Computed values

Task: estimate the HSE06+D3(BJ) result for TiSnS4 (space group P-3m1).
Answer: calculated bandgap 1.22 eV

Q: What does PBEsol+DMFT give for WTaMo₄ (space group Cmmm, #65)?
A: The largest persistent d-electron local moment in the paramagnet is 0.050 μ_B, the largest instantaneous d-electron local moment is 1.735 μ_B and the effective mass enhancement is 1.061.

Task: estimate the r2SCAN result for InGa₃PAs₃ (space group P3m1, #156).
Answer: calculated direct band gap 0.461 eV

Task: estimate the WC result for Rb₂InH₅ (space group I4mm, #107) (remark: without LO-TO splitting).
Answer: highest phonon wavenumber at q = 0 (without LO–TO splitting) 1560 cm-1

In the lab, VPt2 (Immm) shows a volume of 14.39 Å³/atom (diffraction).
Q: What does PET-MAD-S 1.6 (machine-learned potential) give for MoPt2-type VPt₂?
A: The volume per atom is 14.4 Å^3/atom.

Q: What does PET-MAD-S 1.6 (machine-learned potential) give for Ta₂MoAlN₂ (space group P4/nmm, #129)?
A: The bulk modulus B is 229 GPa.

Q: What does PET-OMAD-S (machine-learned potential) give for Mg₂CuAlSe₄ (space group I4̄2m, #121) (+3% isotropic strain within the (100) plane)?
A: The lowest ω_opt(Γ) (< 0 if imaginary) is 65.29 cm-1.

Q: What does r2SCAN give for Nb₂Pd (space group Fmmm, #69) ((100) in-plane biaxial strain of +1%, no out-of-plane cell relaxation) (remark: without LO-TO splitting)?
A: The highest phonon wavenumber at q = 0 (without LO–TO splitting) is 218 cm-1.

Task: estimate the PBEsol+DMFT result for Zr₂RuIn (space group P4/mmm, #123).
Answer: largest persistent d-electron local moment in the paramagnet 0.071 μ_B, largest instantaneous d-electron local moment 1.490 μ_B and effective mass enhancement 1.026

Q: What does vdW-DF3-opt2 give for Si₅C (space group I4̄m2, #119)?
A: The density of states within about 0.2 eV of the Fermi energy is 0.050 states/eV per atom.

Task: estimate the TASK result for Mg₂Cd₂SeTe₃ (space group Amm2, #38).
Answer: calculated direct band gap 2.693 eV

Task: estimate the r²SCAN+rVV10 result for PdSiS₃ (space group C2/m, #12).
Answer: volume per atom 20.7 Å^3/atom